crystal; space group; functional; remark; formation energy [eV/atom]; experimental value
Sc5Co4Ga; P4/mmm, No. 123; LDA; doubtful: it includes the strain energy of another functional's geometry; -0.44; -
ordered In0.2Al0.8P; Cm, No. 8; HSE06; doubtful: it includes the strain energy of another functional's geometry; -0.64; -
Cs6Sn2Bi5Sb; P1, No. 1; PET-MAD-S 1.6 (machine-learned potential); -; -0.48; -
Co2FeSi; Pm-3m; MS2; doubtful: it includes the strain energy of another functional's geometry; -0.36; Co2FeSi (Fm-3m): formation enthalpy -154 kJ/mol, or -0.398 eV/atom (powder, 298 K, high-temperature direct synthesis calorimetry)